{"formula": "PdCu", "sg": "#166", "xc": "PBEsol", "average volume per atom [Å³/atom]": 13.1, "measured": "PdCu (Pm-3m): volume 13.34 Å³/atom (diffraction)"}
{"formula": "MgZr2Mo", "sg": "P4/mmm", "case": "+0.75% uniaxial strain along [001]", "xc": "LDA", "DOS within ~0.2 eV of E_F [states/eV per atom]": 0.991, "average Fermi velocity [10⁵ m/s]": 3.112}
{"formula": "Sc5GeTe4", "sg": "I4/m", "case": "+1.5% shear strain between [100] and [001]", "xc": "PET-MAD-S 1.6 (machine-learned potential)", "energy difference ΔE with respect to the unstrained lattice [meV atom⁻¹]": 0.462, "σ_shear [GPa]": 0.389}
{"formula": "SrCuSF", "sg": "P4/nmm", "case": "-1.2% uniaxial strain along [001]", "xc": "M08-SO", "calculated electronic band gap [eV]": 5.40, "measured": "unstrained SrCuSF (P4/nmm): band gap 3.1 eV"}
{"formula": "CdZrF6", "sg": "Cmme", "case": "on the lattice of PbZrF6", "xc": "PBEsol", "electron effective mass [m_e]": 0.74}
{"formula": "TiPdGe", "sg": "#62", "xc": "OFR2", "average volume per atom [Å³/atom]": 15.3, "measured": "TiPdGe (P-62m): volume 15.52 Å³/atom (293 K, diffraction)"}
{"formula": "C13H6Cl2N3O2", "sg": "#14", "case": "-4.5% (001) biaxial strain", "xc": "HSE06+D3", "a-axis lattice constant [Å]": 6.759, "unit-cell parameter b [Å]": 15.12, "unit-cell parameter c [Å]": 12.70, "crystallographic density D_x [g cm⁻³]": 1.704, "mean NN distance [Å]": 1.206, "d_min(N–first shell) [Å]": 1.038, "measured": "C13H6Cl2N3O2 (P21/c): a = 7.134 Å (single crystal, 293 K, single-crystal X-ray diffraction, on the paper's own axes)"}
{"formula": "WTiO4", "sg": "#109", "case": "+1.6% (001) biaxial strain", "xc": "r²SCAN", "energy difference ΔE with respect to the unstrained lattice [meV atom⁻¹]": 6.291, "average of the two in-plane principal stresses (tension taken as positive) [GPa]": 5.825}
{"formula": "CsRhS2", "sg": "#160", "xc": "r²SCAN", "electron effective mass [m_e]": 0.52}
{"formula": "Pu2Rh2In", "sg": "P4/mbm", "case": "+2.4% uniaxial strain along [100], other dimensions held", "xc": "PBEsol", "DOS within ~0.2 eV of E_F [states/eV per atom]": 2.785, "spin polarization P close to the Fermi level [%]": 83.22, "largest atomic spin magnetic moment [μB]": 4.599, "energy difference ΔE with respect to the unstrained lattice [meV atom⁻¹]": 5.306, "uniaxial stress (tension positive) [GPa]": 3.339}
{"formula": "LaAlBi2", "sg": "#191", "xc": "MACE-MPA-0 (machine-learned potential)", "elastic stiffness coefficient c44 [GPa]": 24.49, "Poisson's ratio ν_H in the Hill approximation": 0.294, "longitudinal wave velocity of the polycrystalline aggregate [km/s]": 3.150, "transverse wave speed c_T in a polycrystalline solid [km/s]": 1.701, "θ_D from elastic constants [K]": 180.6}
{"formula": "1T-TiTe2", "sg": "P-3m1", "case": "-0.5% uniaxial strain along [11-20]", "xc": "rVV10", "DOS within ~0.2 eV of E_F [states/eV per atom]": 0.519, "average Fermi velocity [10⁵ m/s]": 3.775, "energy difference ΔE with respect to the unstrained lattice [meV atom⁻¹]": 0.127, "uniaxial stress (tension positive) [GPa]": -0.326}
{"formula": "Ca3MgO", "sg": "#221", "xc": "HSE06", "average volume per atom [Å³/atom]": 24.6}
{"formula": "Zn2OCl2", "sg": "#70", "xc": "r²SCAN", "remark": "doubtful", "direction-averaged hole mass m_h (harmonic mean) [m_e]": 1.295}
{"formula": "AlSiO3", "sg": "#162", "xc": "PBEsol", "direction-averaged hole mass m_h (harmonic mean) [m_e]": 0.819}
{"formula": "Fe3Co4Ga", "sg": "#123", "xc": "PBEsol", "DOS within ~0.2 eV of E_F [states/eV per atom]": 0.611, "spin polarization P close to the Fermi level [%]": -41.01, "largest atomic spin magnetic moment [μB]": 2.720}
{"formula": "IrBiS", "sg": "P213", "case": "-2.4% uniaxial strain along [001]", "xc": "DD-r2SCANH", "calculated electronic band gap [eV]": 1.23}
{"formula": "In2PbCl2Br2", "sg": "#12", "case": "-1.2% (001) biaxial strain", "xc": "MS1", "calculated electronic band gap [eV]": 1.93}
{"formula": "ZnIn2GeAs4", "sg": "#121", "xc": "PET-OMat-S (machine-learned potential)", "elastic stiffness coefficient c44 [GPa]": 39.05, "Poisson's ratio ν_H in the Hill approximation": 0.265, "longitudinal wave velocity of the polycrystalline aggregate [km/s]": 4.222, "transverse wave speed c_T in a polycrystalline solid [km/s]": 2.387, "θ_D from elastic constants [K]": 264.9}
{"formula": "Co3GeSi", "sg": "#63", "xc": "PBEsol", "DOS within ~0.2 eV of E_F [states/eV per atom]": 0.583, "spin polarization P close to the Fermi level [%]": -7.37, "largest atomic spin magnetic moment [μB]": 0.606}
{"formula": "Nb2C", "sg": "P-3m1", "case": "+0.75% biaxial strain in the (10-10) plane", "xc": "TM", "DOS within ~0.2 eV of E_F [states/eV per atom]": 0.402, "average Fermi velocity [10⁵ m/s]": 3.195, "energy difference ΔE with respect to the unstrained lattice [meV atom⁻¹]": 1.634, "average of the two in-plane principal stresses (tension taken as positive) [GPa]": 2.582}
{"formula": "CeGa", "sg": "#63", "case": "+2% (001) biaxial strain", "xc": "PET-OMat-S (machine-learned potential)", "energy difference ΔE with respect to the unstrained lattice [meV atom⁻¹]": 5.480, "average of the two in-plane principal stresses (tension taken as positive) [GPa]": 1.552}
{"formula": "Ta2Nb3Au", "sg": "Cmmm", "xc": "r²SCAN", "a-axis lattice constant [Å]": 4.655, "unit-cell parameter b [Å]": 13.49, "unit-cell parameter c [Å]": 3.399, "crystallographic density D_x [g cm⁻³]": 13.03, "mean NN distance [Å]": 2.808}
{"formula": "KTlI2", "sg": "#166", "xc": "HSE06", "average volume per atom [Å³/atom]": 45.5}